Simulation summary

Task: estimate the AM05 result for CdZnS₂ (space group P-4m2, tetragonal).
Answer: lowest zone-centre optic mode frequency (negative when imaginary) 62.77 cm⁻¹

Q: What does DFT-PBEsol give for ZnCr₂O₄ (space group Fd-3m, cubic) (remark: not the ground state)?
A: The lattice parameter along the a axis is 8.301 Å, the density is 5.419 g/cm^3, the average nearest-neighbor distance is 1.972 Å, the minimum first-shell distance around Zn is 1.969 Å and the maximum first-shell Zn–neighbour separation r_max is 1.969 Å.
As measured, it has a = 8.33 Å (295 K, powder X-ray diffraction) and a density of 5.29 g/cm³ (298 K).

Q: What does PBEsol+D3(BJ) give for Janus SnSSe (+1% equibiaxial strain in (0001))?
A: The hole effective mass (harmonic mean over directions) is 0.511 m_e, the ΔE vs. the undeformed cell is 1.712 meV per atom and the average in-plane normal stress (+ tensile, − compressive) is 1.281 GPa.

Q: What does DFT-PBE give for ZrVSe₄ (space group Pc, monoclinic)?
A: The magnetic moment per atom is 0.17 Bohr magnetons per atom.